lanthanum cobalt germanide LaCoGe2 (Cmcm)
functional: DFT-r2SCAN
largest atomic moment: 1.05 μB
magnetisation: 0.00 T
size of the spin polarisation at Fermi level: 0.00 %
lead of parallel spins over the best other order: -33 meV per magnetic atom

manganese iridium telluride MnIrTe (F-43m)
functional: DFT-r2SCAN
largest atomic moment: 3.97 μB
magnetisation: 0.81 T
size of the spin polarisation at Fermi level: 81 %
lead of parallel spins over the best other order: 19 meV per magnetic atom

In2IrO6 (P42/mnm)
functional: r2SCAN+rVV10
largest atomic moment: 0.37 μB
magnetisation: 0.00 T
lead of parallel spins over the best other order: -17 meV per magnetic atom

Ti2InN (P-3m1)
functional: DFT-r2SCAN
remark: the magnetic order is undecided
largest atomic moment: 0.07 μB
magnetisation: 0.00 T
size of the spin polarisation at Fermi level: 5 %
lead of parallel spins over the best other order: 1 meV per magnetic atom

cerium monosilicide (CeSi) (Pnma)
functional: DFT-r2SCAN
remark: the magnetic order is undecided
largest atomic moment: 1.09 μB
magnetisation: 0.35 T
size of the spin polarisation at Fermi level: 16 %
lead of parallel spins over the best other order: -2 meV per magnetic atom
experiment: saturation moment per atom 0.875 μB (orthorhombic FeB-type, single crystal)

Ba4CaPt2In intermetallic (I4/mcm)
functional: DFT-r2SCAN
largest atomic moment: 0.29 μB
magnetisation: 0.00 T
size of the spin polarisation at Fermi level: 0.00 %
lead of parallel spins over the best other order: -13 meV per magnetic atom

cesium niobium oxide CsNb2O4 (Pmm2)
functional: DFT-r2SCAN
remark: the magnetic order is undecided
largest atomic moment: 0.09 μB
magnetisation: 0.03 T
size of the spin polarisation at Fermi level: 36 %

magnesium nickel oxide MgNi4O8 (R-3m)
functional: r2SCAN+U+rVV10
largest atomic moment: 1.70 μB
magnetisation: 0.00 T
lead of parallel spins over the best other order: -5 meV per magnetic atom